Calculated properties

* Al4Pt2RhRu (space group P4mm): r2SCAN+SOC density of states N(E) averaged over approximately EF ± 0.2 eV 0.262 states/eV per atom
* (001)-oriented Au2Ge2Sr3 surface (space group C2/m), 7.2 Å thick layer: PBEsol density of states N(E) averaged over approximately EF ± 0.2 eV 0.841 states/eV per atom
* PdSnU (space group P6_3/mmc): PBEsol density of states N(E) averaged over approximately EF ± 0.2 eV 1.400 states/eV per atom, spin polarization near EF 52.15 %, largest local spin magnetic moment μ_spin 2.168 μ_B [expt.: PdSnU (antiferromagnetic phase, P63mc): ordered moment 2 μB (for U)]
* (10-10)-oriented CoRu3 surface (space group P6_3/mmc), 9.1 Å thick layer: r2SCAN density of states N(E) averaged over approximately EF ± 0.2 eV 1.006 states/eV per atom, spin polarization near EF 13.69 %, largest local spin magnetic moment μ_spin 1.650 μ_B
* (100)-oriented Si2TiW surface (space group Pmn2_1), 7.9 Å thick layer: PBEsol density of states N(E) averaged over approximately EF ± 0.2 eV 0.764 states/eV per atom
* B2RuTi2 (space group P4/mbm): mBEEF density of states N(E) averaged over approximately EF ± 0.2 eV 0.194 states/eV per atom
* Mo4V5 (space group I4/mmm): optPBE-vdW density of states N(E) averaged over approximately EF ± 0.2 eV 0.896 states/eV per atom
* Cu2Ni2Ru (space group R-3m): optB86b-vdW density of states N(E) averaged over approximately EF ± 0.2 eV 0.859 states/eV per atom
* (10-11)-oriented Mo6Ni7 surface (space group R-3m), 12.1 Å thick layer: TM density of states N(E) averaged over approximately EF ± 0.2 eV 1.284 states/eV per atom
* CoGa2Al6 (space group Immm), (001) surface, 12.4 Å film: r2SCAN+rVV10 density of states N(E) averaged over approximately EF ± 0.2 eV 0.378 states/eV per atom
* AlN3Sc2, thin film exposing the (100) face, approximately 11 Å thick, {211} in cubic notation, with indium replacing the outermost scandium: EV93 density of states N(E) averaged over approximately EF ± 0.2 eV 0.450 states/eV per atom
* AuPd (space group Pmma): HSE06 density of states N(E) averaged over approximately EF ± 0.2 eV 0.363 states/eV per atom, ⟨vF⟩ 5.936 10⁵ m/s
* BaPtZn (space group P-6m2): r2SCAN+SOC density of states N(E) averaged over approximately EF ± 0.2 eV 0.375 states/eV per atom, ⟨vF⟩ 5.249 10⁵ m/s
* (101)-oriented Al3NiRh2 surface (space group P4/mmm), 11.2 Å thick layer: r2SCAN density of states N(E) averaged over approximately EF ± 0.2 eV 0.509 states/eV per atom
* (100)-oriented Fe7Ga3 surface (space group C2/m), 12.7 Å thick layer: PBEsol density of states N(E) averaged over approximately EF ± 0.2 eV 0.709 states/eV per atom, spin polarization near EF -36.50 %, largest local spin magnetic moment μ_spin 2.646 μ_B
* (10-10)-oriented Ga2RuSc6 surface (space group P-62m), 13.2 Å thick layer: LDA density of states N(E) averaged over approximately EF ± 0.2 eV 1.360 states/eV per atom
* (100)-oriented HfMgPt2Sr surface (space group I-4m2), 4.3 Å thick layer: LDA (remark: doubtful) density of states N(E) averaged over approximately EF ± 0.2 eV 0.870 states/eV per atom
* GdSi, (010) film, about 8 Å thick: HSE06 density of states N(E) averaged over approximately EF ± 0.2 eV 0.283 states/eV per atom, spin polarization near EF 61.90 %, largest local spin magnetic moment μ_spin 7.312 μ_B
* Zn3Zr2 (space group P4/mbm): HSE06 density of states N(E) averaged over approximately EF ± 0.2 eV 0.236 states/eV per atom
* Hf3TiIn (space group Cmcm), (001) surface, 4.4 Å film: r2SCAN density of states N(E) averaged over approximately EF ± 0.2 eV 1.069 states/eV per atom
* ordered Zr0.25Ti0.75Se2 (space group R-3m), two-dimensional crystal, number of layers: 2: rVV10 density of states N(E) averaged over approximately EF ± 0.2 eV 0.182 states/eV per atom
* (100)-oriented BaGa2Ni2 surface (space group I4/mmm), 4.2 Å thick layer: HSE06 (remark: doubtful) density of states N(E) averaged over approximately EF ± 0.2 eV 0.566 states/eV per atom
* MgPd8 (space group I4/mmm), (100) surface, 4.1 Å film: r2SCAN+SOC density of states N(E) averaged over approximately EF ± 0.2 eV 1.724 states/eV per atom
* InPd (space group P2_13): LDA (remark: doubtful) density of states N(E) averaged over approximately EF ± 0.2 eV 0.288 states/eV per atom
* (100)-oriented Ga2Mo2Ti surface (space group P4/mbm), 13.3 Å thick layer: r2SCAN+SOC density of states N(E) averaged over approximately EF ± 0.2 eV 0.671 states/eV per atom
* AlCuMnPt (space group F-43m): vdW-DF-cx density of states N(E) averaged over approximately EF ± 0.2 eV 0.483 states/eV per atom, ⟨vF⟩ 5.504 10⁵ m/s, spin polarization near EF -27.23 %, largest local spin magnetic moment μ_spin 3.371 μ_B
* CaIr4Si2 (space group P42/mnm), (001) surface, 9.6 Å film: WC density of states N(E) averaged over approximately EF ± 0.2 eV 0.765 states/eV per atom
* Rh2CuAl (space group Fm-3m): TASK density of states N(E) averaged over approximately EF ± 0.2 eV 0.840 states/eV per atom, ⟨vF⟩ 4.141 10⁵ m/s
* (10-11)-oriented La2Pd6Sn surface (space group P-3m1), 7.7 Å thick layer: HSE06 density of states N(E) averaged over approximately EF ± 0.2 eV 0.339 states/eV per atom
* AlCu4 (space group P2_1/m): r2SCAN density of states N(E) averaged over approximately EF ± 0.2 eV 0.284 states/eV per atom
* NbAu2Ag (space group R3m): N12 density of states N(E) averaged over approximately EF ± 0.2 eV 0.639 states/eV per atom, ⟨vF⟩ 5.076 10⁵ m/s
* HfAgZn (space group P4/nmm): PBEsol density of states N(E) averaged over approximately EF ± 0.2 eV 0.503 states/eV per atom